Computed values

ordered FeTe₀.₅Se₁.₅ in Pm by PBEsol -> volume per atom 17.0 Å3/atom
rhombohedral perovskite AlBiO₃ by PBE -> volume per atom 11.5 Å3/atom
ordered Mg₀.₅Zn₀.₅O in Pmn2₁ by PBEsol -> volume per atom 12.3 Å3/atom
ordered SrHf₀.₅Ti₀.₅O₃ in Fm3̄m by PBEsol+U -> volume per atom 12.8 Å3/atom
nickel germanide in R3̄m by SevenNet-0 (machine-learned potential) -> volume per atom 13.6 Å3/atom; vs expt.: NiGe (Pnma): volume 13.40 Å³/atom (diffraction)
GeC₃ in P4̄m2 by r2SCAN -> volume per atom 8.6 Å3/atom
Sc₃Th in Pm3̄m by r2SCAN+rVV10 -> volume per atom 26.3 Å3/atom
ZnCd₂S₃ in C2 by Stillinger-Weber (force field) -> volume per atom 23.1 Å3/atom
LiHg3 in P63/mmc by SevenNet-l3i5 (machine-learned potential) -> volume per atom 23.1 Å3/atom
LaGe₂TaO₈ in I4̄m2 by SevenNet-l3i5 (machine-learned potential) -> volume per atom 13.0 Å3/atom
Cu4OS in P-43m by AM05 -> volume per atom 15.6 Å3/atom
NiPtLaSi₂ in I4mm by PBEsol -> volume per atom 17.0 Å3/atom
ordered MgS₀.₇₅Te₀.₁₂₅Se₀.₁₂₅ in Pm by r2SCAN+D3(BJ) -> volume per atom 23.9 Å3/atom
Ru₅NbTaTi₃ in Pm by MACE-MPA-0 (machine-learned potential) -> volume per atom 15.1 Å3/atom
orthorhombic palladium disulfide in Pbca by rVV10 -> volume per atom 19.8 Å3/atom; vs expt.: volume 18.99 Å³/atom (diffraction)
FeSc₂Hf₄Sb₂ in Amm2 by MACE-MPA-0 (machine-learned potential) -> volume per atom 20.9 Å3/atom
magnesium metatitanate in R32 by PBEsol -> volume per atom 10.2 Å3/atom; vs expt.: MgTiO3 (R-3): volume 10.25 Å³/atom (diffraction)
10H-lead(II) iodide by rev-vdW-DF2 -> volume per atom 42.4 Å3/atom; vs expt.: PbI2 (R-3m): volume 41.84 Å³/atom (diffraction)
ZnMg₂Cd₃Te₆ in P31m by SevenNet-l3i5 (machine-learned potential) -> volume per atom 34.7 Å3/atom
MoPt2-type Pt₂V in Immm by PET-OMat-S (machine-learned potential) -> volume per atom 14.7 Å3/atom; vs expt.: volume 14.39 Å³/atom (diffraction)
YInSc4Ga2N8 in C222 by PET-OMAD-S (machine-learned potential) -> volume per atom 11.4 Å3/atom
3R-MoSe2 in R3m by PET-OMat-S+D3(BJ) (machine-learned potential) -> volume per atom 19.7 Å3/atom
ordered AlP₀.₅As₀.₅ in Cm by GFN1-xTB (tight binding) -> volume per atom 21.4 Å3/atom
wurtzite cadmium telluride by MACE-MPA-0 (machine-learned potential) -> volume per atom 36.9 Å3/atom; vs expt.: CdTe (F-43m): volume 34.01 Å³/atom (diffraction)
ScB₂N₃ in C2/m by SevenNet-0 (machine-learned potential) -> volume per atom 9.1 Å3/atom
AgCo in R3̄m by PET-OMat-S (machine-learned potential) -> volume per atom 14.5 Å3/atom
Pd₄V₃TiSi₄ in Pm by PBEsol -> volume per atom 13.8 Å3/atom
silver(I) carbonate in P2₁/m by r2SCAN -> volume per atom 12.5 Å3/atom; vs expt.: volume 12.57 Å³/atom (diffraction)
ordered Mg₀.₅Cd₀.₅S₀.₅Te₀.₃₇₅Se₀.₁₂₅ in Imm2 by PET-OMAD-S (machine-learned potential) -> volume per atom 27.5 Å3/atom
α-Ga2O3 in R-3c by LDA -> volume per atom 9.6 Å3/atom; vs expt.: Ga2O3 (C2/m): volume 10.44 Å³/atom (273 K, diffraction)
ordered LaB₂O₄Br₀.₅Cl₀.₅ in P1 by MACE-MPA-0 (machine-learned potential) -> volume per atom 14.3 Å3/atom
ordered BeCd₀.₅Zn₀.₅Se₂ in Cm by PBE+D3(BJ) -> volume per atom 20.7 Å3/atom